Simulation summary

crystal & symmetry & method & ΔH_f [eV/atom] & experiment \\
\hline
NdAlBi2 & Cmcm & r2SCAN+rVV10 & -0.56 & - \\
Ti4N5 & I4/m & r2SCAN & -1.73 & - \\
CoRuF6 & P-1 & r2SCAN+U+rVV10 & -2.12 & - \\
Sn2Si & C2221 & r2SCAN & 0.15 & - \\
Lu3NiFe2O9 & Cc & r2SCAN+U & -2.69 & - \\
Mn2VS3 & R-3m & r2SCAN+rVV10 & -1.17 & - \\
MoSbO4 & P-421m & HSE06 & -1.51 & - \\
SrMgIn2O5 & Pbam & r2SCAN & -2.33 & - \\
CrF5 (chromium pentafluoride) & Pbcm & r2SCAN+U+rVV10 & -2.29 & formation enthalpy -1244 kJ/mol (give or take 0.021, at 298 K, from gas-phase and heterogeneous equilibria) \\
CuSb2 & Pnnm & r2SCAN+rVV10 & 0.08 & - \\
WN (tungsten mononitride) & P63/mmc & r2SCAN & 0.09 & WN (δ, WC-type, P-6m2): formation enthalpy -24.5 kJ/mol (298 K) \\
Y2Cr2S5 & Pnma & r2SCAN+rVV10 & -1.70 & - \\
Cr4AlB4 & Immm & r2SCAN & -0.42 & - \\
Ga3WN5 & P21 & r2SCAN & -0.44 & - \\
pyrite-type magnesium ditelluride & - & r2SCAN+rVV10 & -0.72 & - \\
Ta2NiH3 & Pna21 & r2SCAN & -0.19 & - \\
SrSc2TiS6 & P212121 & r2SCAN+rVV10 & -2.06 & - \\
(NH4)3NaLiAl7TiF30 & P1 & HSE06 & -2.75 & - \\
Ba4CuInBi4 & Pnma & r2SCAN & -0.88 & - \\
PtInSi2 & P21/m & r2SCAN & -0.35 & - \\
Fe2Au5As3 & P21 & r2SCAN+rVV10 & 0.03 & - \\
CaCu3HfTc3O12 & R-3 & HSE06 & -1.79 & - \\
Cr5B4 & Pnma & r2SCAN & -0.29 & - \\
Al2BiSb & Pna21 & r2SCAN+rVV10 & -0.10 & - \\
CrTi2O7 & P-3 & r2SCAN+rVV10 & -2.66 & - \\
Ag3As2 & C2/m & r2SCAN+rVV10 & 0.14 & - \\
Gd2SnO5 & Cm & r2SCAN+rVV10 & -3.13 & - \\
Cu3WO6 & Pa-3 & r2SCAN+U & -1.35 & - \\
Mn5Ir2Ga & P-4m2 & r2SCAN & -0.42 & - \\
MnAlBO5 & Pnma & r2SCAN+U & -2.52 & - \\
Mo3N4 & Pbcn & r2SCAN & -0.56 & - \\
Cu4MgO3 & Pm & r2SCAN & -1.03 & - \\